Computed values

## Hg6S5Se (P-4m2), on the lattice of Cd6S5Se
HSE06+D3(BJ) results
calculated direct band gap: 0.341 eV

## NaBiO2 (R-3m), +4.5% biaxial strain in the (10-10) plane
DFT (PBE) results
calculated direct band gap: 1.595 eV

## Nb2O5 (Cmmm), +0.8% uniaxial strain along [100]
HSE06@PBE results
calculated direct band gap: 4.039 eV
lab value: unstrained Nb2O5 (orthorhombic, Pbam): band gap = 3.5 eV

## ordered In0.5Sc0.25Al0.25N (Pm), on the lattice of In2GaAlN4
DFT-LDA results
calculated direct band gap: 1.359 eV

## SnHfSiO6 (P2), -3% uniaxial strain along [010]
HSE06@PBE results
calculated direct band gap: 5.395 eV

## ordered Ba0.5Sr0.5TiO3 (Fm-3m)
DFT (PBE) results
calculated direct band gap: 1.850 eV
lab value: Ba0.5Sr0.5TiO3 (alloy, Pm-3m): smallest direct gap = 3.96 eV (film, optical transmittance)

## TiSiO4 (P2)
HSE06 hybrid DFT results
calculated direct band gap: 5.341 eV

## K2VNbO6 (Fm-3m)
HSE06 hybrid DFT results
calculated direct band gap: 1.689 eV

## ZrGeO4 (I-4m2)
HSEsol results
calculated direct band gap: 5.341 eV

## CuAu-I-type GaAs0.5Sb0.5
HSE06 hybrid DFT results
calculated direct band gap: 0.457 eV
lab value: GaAs0.5Sb0.5 (alloy, F-43m): band gap = 0.81 eV

## Zr2N2O (P2_1/m), +3% biaxial strain in the (001) plane, other dimensions held
PBE0@PBE results
calculated direct band gap: 3.397 eV

## ordered InTe0.25Se0.25S0.5, 2D sheet
GLLB-SC results
calculated direct band gap: 2.392 eV

## rosiaite (PbSb2O6)
AM05 results
calculated direct band gap: 2.398 eV

## MgI2 (R-3m)
r2SCAN+rVV10 results
calculated direct band gap: 4.193 eV

## B2PN, 2D sheet, -1.6% uniaxial strain along a shortest lattice vector
DFT (PBE) results
calculated direct band gap: 1.524 eV

## ordered HfS0.5Se1.5 (P3m1)
HSE06 hybrid DFT results
calculated direct band gap: 1.973 eV
lab value: HfS0.5Se1.5 (alloy, P-3m1): band gap = 1.35 eV (300 K, optical absorption edge)